[PBE] Rh2Co4Ni [Imm2], -2.4% biaxial strain in the (100) plane: longest Ni–X distance (X = first-shell neighbor) = 2.703 angstrom, strain perpendicular to the (100) plane = 1.905 %
[SevenNet-l3i5 (machine-learned potential)] ilmenite cadmium metastannate [R3̄]: cell volume per atom = 13.6 Å^3/atom
[PBEsol] HfVTi₂O₈ [Cmm2]: cell volume per atom = 10.8 Å^3/atom
[PBEsol] ErZn₅ [P6/mmm], uniaxial strain ε = -1.5% along [0001] (remark: doubtful): DOS near E_F (about ±0.2 eV) = 2.961 states/eV per atom
[SevenNet-0 (machine-learned potential)] kesterite CZTS, uniaxial strain ε = -0.75% along [001]: strain energy = 0.144 meV per atom, uniaxial stress (+ tensile, − compressive) = -0.298 GPa
[GFN1-xTB (tight binding)] anatase TiO2 [I41/amd], -2% biaxial strain in the (100) plane: strain energy = 3.538 meV per atom, avg. in-plane stress (+ = tension) = -3.064 GPa
[revTPSS] BiFeO₃ (bismuth ferrite) [R3c], ε_biax = -1% in the (0001) plane (remark: not the ground state): net magnetization = 0.66 μB/atom; vs observed: BiFeO3 (perovskite): saturation moment per atom = 0.01 μB (in a saturating field, 5 K, weak ferromagnetism of canted antiferromagnet, epitaxial film, SQUID magnetometry)
[PET-OMat-S (machine-learned potential)] Ti2NbVO8 [Pmmm], -1.5% biaxial strain in the (001) plane, other dimensions held: strain energy = 9.310 meV per atom, avg. in-plane stress (+ = tension) = -9.218 GPa
[SevenNet-0 (machine-learned potential)] Pb3Zr2O7 [I4/mmm]: cell volume per atom = 15.7 Å^3/atom
[PBE] Ta₂O₅ (tantalum pentoxide) [Cmmm], uniaxial strain ε = +2% along [010]: unit-cell parameter a = 3.828 angstrom, cell parameter along the b axis = 13.41 angstrom, length of lattice vector c = 3.890 angstrom, mass per unit volume = 7.347 g cm⁻³, ⟨d_NN⟩ = 1.953 angstrom, minimum first-shell distance around Ta = 1.929 angstrom; vs observed: unstrained Ta2O5 (orthorhombic): density = 8.02 g/cm³ (theoretical density)
[PET-OMat-S (machine-learned potential)] Hf₃Ge₃N₈ [R3]: E_f = -0.71 eV/atom
[PBEsol] B2 CdAu [Pm-3m]: cell volume per atom = 18.3 Å^3/atom; vs observed: volume = 18.30 Å³/atom (diffraction)
[r2SCAN] HfW2N3 [P2/m]: cell volume per atom = 10.6 Å^3/atom
[PBEsol] 4H-silicon carbide, (101̄0) in-plane biaxial strain of -1.5%, no out-of-plane cell relaxation: effective mass of electrons = 0.34 m_0; vs observed: unstrained SiC (4H, P63mc): electron mass = 0.36 m_e (300 K)
[PBE] LaNbO4 [P-4m2], at 8 GPa: unit-cell parameter a = 3.598 angstrom, length of lattice vector c = 5.662 angstrom, mass per unit volume = 6.702 g cm⁻³, ⟨d_NN⟩ = 2.152 angstrom, avg. NN distance at the La site (4 neighbors) = 2.276 angstrom; vs observed: LaNbO4 (monoclinic, C2/c) at ambient pressure: density = 5.906 g/cm³ (powder, X-ray density, XRD unit cell)
[SevenNet-0 (machine-learned potential)] In₂Ga₃AlSb₆ [P3m1]: lowest optical phonon frequency at Γ (imaginary shown as negative) = 22.34 cm⁻¹
[PBE] HfO2 [Pa-3], at 3 GPa: calculated direct gap E_g,dir = 4.551 eV; vs observed: HfO2 (monoclinic, P21/c) at ambient pressure: smallest direct gap = 5.61 eV (powder, 300 K, diffuse reflectance)
[PBEsol] MoO2, sheet: ⟨d_NN⟩ = 2.020 angstrom, thickness t measured between outermost atomic centres = 2.434 angstrom, unit-cell parameter a = 2.793 angstrom, avg. NN distance at the O site (3 neighbors) = 2.020 angstrom
[PBEsol] MgSiSb₂ [P3m1]: cell volume per atom = 30.4 Å^3/atom
[PBEsol] TiSiO₄ (titanium orthosilicate) [Cmmm], ε_biax = -2% in the (001) plane: strain energy = 11.45 meV per atom, avg. in-plane stress (+ = tension) = -9.882 GPa
[PBEsol] MnFeCo3Ni3 [R-3m], -1.5% biaxial strain in the (0001) plane (remark: doubtful): strain energy = 8.352 meV per atom
[PBEsol] Ni [Fm-3m]: DOS near E_F (about ±0.2 eV) = 1.609 states/eV per atom, average electron speed at the Fermi level = 2.960 10⁵ m/s, spin polarization near the Fermi level = -79.13 %, G_VRH = 109.9 GPa, E_Hill = 284.0 GPa, elastic tensor component C11 = 317.5 GPa; vs observed: shear modulus = 79 GPa (fcc, commercial purity), Young's modulus = 206 GPa (293 K), C11 = 261.4 GPa (single crystal, 4 K, 10 MHz pulse-echo)
[PBE] K₂TaNbO₆ [P4/mmm], ε_biax = +1% in the (110) plane: calculated direct gap E_g,dir = 1.968 eV
[AM05] Ba₂TiZrO₆ [P4/mmm]: cell volume per atom = 13.6 Å^3/atom